Simulation summary

At the optPBE-vdW level, CaLa2MnO6 (R-3) shows a volume per atom of 13 Å³/atom.
In experiments on unstrained VB (Cmcm), the volume is 9.16 Å³/atom (295 K, diffraction). At the DFT (PBEsol) level, CrB-type VB (-4.5% uniaxial strain along [010]) shows a volume per atom of 9 Å³/atom.
According to DFT (PBEsol), Pu4SeS3 (Pm-3m) (+1.6% biaxial strain in the (001) plane) has a volume per atom of 22 Å³/atom.
At the MACE-MPA-0 (machine-learned potential) level, rhombohedral CdMoF₆ (R3̄, no. 148) (remark: doubtful: it relaxed to a cell whose proportions differ from the given one's by over 8%) shows a volume per atom of 19 Å³/atom.
According to DFT (PBEsol), orthorhombic MoRh (Amm2, no. 38) has a volume per atom of 14 Å³/atom.
According to DFT (PBEsol), trigonal ordered In₀.₂₅Al₀.₇₅Sb₀.₇₅As₀.₂₅ (P3m1, no. 156) (+2% biaxial strain in the (11-20) plane) has a volume per atom of 30 Å³/atom.
According to DFT (PBEsol), KVS2 (R3m) has a volume per atom of 20 Å³/atom.
In the lab, CuCN2 (Cmcm) shows a volume of 10.86 Å³/atom (diffraction). At the DFT (PBEsol) level, CuCN2 (R-3m) shows a volume per atom of 10 Å³/atom.
According to r2SCAN-L, cubic MgCr₅S₈ (F4̄3m, no. 216) has a volume per atom of 18 Å³/atom.
At the DFT (PBEsol) level, orthorhombic VPd₄Au₃ (Fmmm, no. 69) (-3% biaxial strain in the (001) plane) shows a volume per atom of 15 Å³/atom.
At the rev-vdW-DF2 level, tetragonal PI₅ (P4/nmm, no. 129) shows a volume per atom of 39 Å³/atom.
At the DFT (PBEsol) level, orthorhombic ZrVW (Imma, no. 74) (-1.2% uniaxial strain along [001]) shows a volume per atom of 17 Å³/atom.
According to optB88-vdW, hexagonal Mg₄IrPtIn₂ (P6̄m2, no. 187) has a volume per atom of 20 Å³/atom.
When C30H32N2O2 (P-1) at ambient pressure is measured, the volume is 9.14 Å³/atom (293 K, diffraction). At the HSE06+D3(BJ) level, C30H32N2O2 (P-1) (at 2 GPa) (remark: doubtful: the cell isn't fully relaxed) shows a volume per atom of 8 Å³/atom.
According to MACE-MPA-0 (machine-learned potential), triclinic ordered Ag₂ZnSn₀.₅Si₀.₅O₄ (P1, no. 1) (-2.4% biaxial strain in the (100) plane) has a volume per atom of 14 Å³/atom.
Experiment gives SrMnBi2 (I4/mmm) at ambient pressure a volume of 30.32 Å³/atom (diffraction). According to r2SCAN+rVV10, tetragonal SrMnBi₂ (I4̄m2, no. 119) (at 6 GPa) has a volume per atom of 26 Å³/atom.
At the PET-MAD-S 1.6 (machine-learned potential) level, hexagonal CaPdO₃ (P6₃/mmc, no. 194) (at 4 GPa) shows a volume per atom of 12 Å³/atom.
According to r2SCAN meta-GGA, tetragonal Sr₄Pb₃O₁₀ (I4/mmm, no. 139) has a volume per atom of 16 Å³/atom.
According to DFT (PBEsol), cubic MnAu₂Sn (Fm3̄m, no. 225) (-0.75% uniaxial strain along [111]) has a volume per atom of 18 Å³/atom.
According to DFT (PBEsol), tetragonal NiCuAl₂ (P4/mmm, no. 123) has a volume per atom of 12 Å³/atom.
At the DFT (PBEsol) level, orthorhombic Pd₅AuBi₄ (Immm, no. 71) shows a volume per atom of 21 Å³/atom.
At the PET-OMat-S (machine-learned potential) level, hexagonal PdNi₃Si₂ (P6̄m2, no. 187) shows a volume per atom of 12 Å³/atom.
At the DFT (PBEsol) level, tetragonal RuPt₂Ni₂Al₅ (P4mm, no. 99) shows a volume per atom of 13 Å³/atom.
At the r2SCAN meta-GGA level, Li8SnSiO8 (Amm2) shows a volume per atom of 10 Å³/atom.